First-principles data

r²SCAN gives K_La in cubic intermetallic LaCu4In in F-43m (1 of 4 replaced) a length of lattice vector a of 7.348 Å, a doped-site bond distance d_avg, averaged over the 16 nearest neighbours of 3.078 Å and a volume change per atom of -0.622 %. HSE03 predicts that Pb_Ti in C15 TiCo2 (1 of 8 replaced) has a N(E) within ~0.4 eV of EF of 0.948 states/eV per atom. PET-OMat-S (machine-learned potential) predicts that the (11-20) surface of W4Mo3 in R3m (8.9 Å film) has a γ_surf of 3.04 J/m2. HSE gives S_Se in orthorhombic CsCuCdSe2 (cesium copper cadmium selenide) in Cmme (1 of 12 replaced) a theoretical widest DOS gap near the Fermi level EF of 2.725 eV and a theoretical electronic gap between occupied and empty levels of 2.725 eV. BEEF-vdW gives the (010) surface of Ag2Nb3Se6Te in Amm2 (15.2 Å film) an E_vac − EF of 4.53 eV. r2SCAN+rVV10 gives Zn_Si (site 4 of 5) in trigonal SiC in P3m1 (1 of 20 replaced) (remark: doubtful: the moment doesn't fit the electron count, so bands are partly filled on this k-mesh) a M_tot per cell of 0.935 μ_B and a maximum site-projected spin moment of 0.162 μ_B. GGA-PBEsol gives monoclinic AgBi2S3F in P21/m a Debye temperature from elastic constants of 171.8 K. r²SCAN predicts that BaNi2Zn3 in Cmcm has a N(E) within ~0.4 eV of EF of 0.554 states/eV per atom. r²SCAN gives tetragonal intermetallic Nb6VPt(100) surface in I4/mmm (11.4 Å thick film) an E_vac − EF of 4.42 eV. DFT-LDA predicts that tetragonal Ni7As2Te(100) surface in I4/mmm (7.6 Å thick film) (remark: doubtful: it includes the strain energy of another functional's geometry) has a γ_surf of 1.09 J/m2. optPBE-vdW gives Ta_Ti in Heusler TiCu2Al (1 of 8 replaced) a N(E) within ~0.4 eV of EF of 0.477 states/eV per atom. GGA-PBEsol gives a (0001)-oriented slab of intermetallic CrCo3 (ca. 8 Å thick, outermost cobalt exchanged for nickel) (remark: doubtful) a ⟨dNN⟩ of 2.391 Å, a vertical height h between the lowest and highest atoms of 5.896 Å and a minimum distance d_min from a substitution site to any atom in the rest of the slab of 2.408 Å. HSE predicts that Li_i^0 in monoclinic ordered Sn0.5Si3.5C in Cm (30-atom supercell, elemental reference states) (remark: doubtful: it includes the strain energy of another functional's geometry) has a formation energy E_f of 0.42 eV. r2SCAN+D3(BJ) predicts that an isolated sheet of hexagonal SnAsSe3 in P63mc (2-layer stack) has a ⟨dNN⟩ of 2.702 Å, a vertical height h between the lowest and highest atoms of 16.16 Å and an average spacing between neighboring layers of 9.547 Å. GGA-PBEsol gives cubic BaSrSi (barium strontium silicide) in F-43m (remark: doubtful: the gap is so narrow that the bands may be crossed or inverted) a theoretical energy gap of 0.07 eV. r²SCAN predicts that trigonal intermetallic RuNi in P3m1 has a ΔHf of 0.15 eV atom⁻¹. r2SCAN+SOC predicts that a neutral Zn vacancy (site 1 of 3) in Cu6Zn6In in C2/m (26-atom cell) has a N(E) within ~0.4 eV of EF of 0.261 states/eV per atom. AM05 predicts that tetragonal Mo2VO6 (molybdenum vanadium oxide) in P42/mnm has a net magnetization of 0.13 μ_B/atom. r²SCAN predicts that Se substituting for Sb (site 2 of 8) in Ga5Al3Sb8 in Cm (1 in 24) has a length of lattice vector a of 7.550 Å, a cell parameter along the b axis of 4.356 Å, a c-axis length of 28.41 Å, a doped-site bond distance d_avg, averaged over the 4 nearest neighbours of 2.624 Å and a volume change per atom of 0.094 %. r²SCAN gives rhombohedral Hf2PSe in R3m a length of lattice vector a of 3.642 Å and a c-axis length of 19.60 Å. PET-OMat-S (machine-learned potential) predicts that orthorhombic BaSi2 (barium silicide) in Pnma has a ΔHf of -0.35 eV atom⁻¹. Measurements on it find a formation enthalpy of -140 kJ/mol (powder, Knudsen effusion vapour pressures). r²SCAN predicts that a (100)-oriented slab of ScAlGe (scandium aluminum germanide) (thickness ≈ 8 Å, indices referred to the ordered cell, Tl substituted for the outermost Al) has an E_vac − EF of 3.11 eV. r²SCAN gives the (10-11) surface of Pt3Ag2 in R-3m (4.8 Å film) a ⟨dNN⟩ of 2.668 Å, a slab thickness d between the centres of the outermost atoms of 4.058 Å and a smallest interatomic separation of 2.636 Å. PET-OMAD-S (machine-learned potential) predicts that the (010) surface of Sr3In4Ge2 in C2/m (4.6 Å film) has a γ_surf of 0.68 J/m2.